First-principles data

| crystal | symmetry | system | theory | remark | result | experiment |
|---|---|---|---|---|---|---|
| cubic Ba2HfZrO6 | Fm-3m | Hf_{i}⁰, 40-atom cell | DFT-r2SCAN | doubtful: the moment doesn't fit the electron count, so bands are partly filled on this k-mesh | calculated largest spacing between adjacent energy levels near the Fermi level 2.525 eV; calculated energy separation between the highest filled and lowest empty states 0.000 eV | - |
| tetragonal Ag2GaBO4 | I-4 | - | DFT-HSE06 | - | calculated largest spacing between adjacent energy levels near the Fermi level 2.085 eV; calculated energy separation between the highest filled and lowest empty states 2.085 eV | - |
| wurtzite gallium(III) arsenide | P63mc | Hf_{Ga}, 12.5% Hf | DFT-r2SCAN | - | calculated largest spacing between adjacent energy levels near the Fermi level 1.160 eV; calculated energy separation between the highest filled and lowest empty states 0.000 eV | undoped GaAs (zincblende, F-43m): band gap = 1.42 eV (300 K, spectroscopic ellipsometry) |
| orthorhombic CsNa2P | Pmmn | Rb_{Cs}, 1 in 8 | rev-vdW-DF2 | - | calculated largest spacing between adjacent energy levels near the Fermi level 0.237 eV; calculated energy separation between the highest filled and lowest empty states 0.237 eV | - |
| monoclinic Ga2Te2BrI | Cm | He_{i}⁰, 36-atom cell | Hartree-Fock | - | calculated largest spacing between adjacent energy levels near the Fermi level 7.396 eV; calculated energy separation between the highest filled and lowest empty states 7.396 eV | - |
| thortveitite-type In2Ge2O7 | C2/m | - | DFT-HSE06 | - | calculated largest spacing between adjacent energy levels near the Fermi level 3.870 eV; calculated energy separation between the highest filled and lowest empty states 3.870 eV | band gap = 4.43 eV |
| In6PAs2Sb3 | P1 | Ga substituting for In (site 5 of 6), 1 in 12 | B1WC | - | calculated largest spacing between adjacent energy levels near the Fermi level 0.311 eV; calculated energy separation between the highest filled and lowest empty states 0.311 eV | - |
| rhombohedral Ge5Si | R32 | Li_{i}⁰, 48-atom cell | DFT-HSE06 | - | calculated largest spacing between adjacent energy levels near the Fermi level 0.577 eV; calculated energy separation between the highest filled and lowest empty states 0.000 eV | - |
| orthorhombic Au4FBr3 | Cmm2 | - | r2SCAN+D3(BJ) | - | calculated largest spacing between adjacent energy levels near the Fermi level 1.397 eV; calculated energy separation between the highest filled and lowest empty states 1.397 eV | - |
| La2Cd2PSbO2 | P4mm | Si substituting for Sb, 1 in 4 | DFT-HSE06 | - | calculated largest spacing between adjacent energy levels near the Fermi level 1.253 eV; calculated energy separation between the highest filled and lowest empty states 0.000 eV | - |
| monoclinic MgCrO4 (magnesium chromate(VI)) | C2/m | - | PBE0 | - | calculated largest spacing between adjacent energy levels near the Fermi level 4.662 eV; calculated energy separation between the highest filled and lowest empty states 4.662 eV | - |
| orthorhombic magnesium germanium nitride | Pna21 | - | MVS | - | calculated largest spacing between adjacent energy levels near the Fermi level 3.718 eV; calculated energy separation between the highest filled and lowest empty states 3.718 eV | MgGeN2 (Pna21): band gap = 4.28 eV (film, optical transmittance) |
| Mg4Zn4S5Se3 | P3m1 | neutral Se vacancy (site 3 of 3), 48-atom cell | RS-DDH | - | calculated largest spacing between adjacent energy levels near the Fermi level 2.750 eV; calculated energy separation between the highest filled and lowest empty states 2.750 eV | - |
| wurtzite ZnS | P63mc | neutral Zn interstitial, 36-atom cell | DFT-PBEsol | - | calculated largest spacing between adjacent energy levels near the Fermi level 1.299 eV; calculated energy separation between the highest filled and lowest empty states 0.720 eV | undoped ZnS (2H, P63mc): band gap = 3.91 eV (2 K, gap at Gamma) |
| rhombohedral GaAl5N5P | R3 | O_{N} (site 2 of 3), 1 in 10 | evGW0@r2SCAN | doubtful | calculated largest spacing between adjacent energy levels near the Fermi level 1.641 eV | - |
| cubic Cs2NaTlF6 | Fm-3m | V_{Na}⁰, 40-atom cell | DFT-PBEsol | - | calculated largest spacing between adjacent energy levels near the Fermi level 3.727 eV; calculated energy separation between the highest filled and lowest empty states 0.000 eV | - |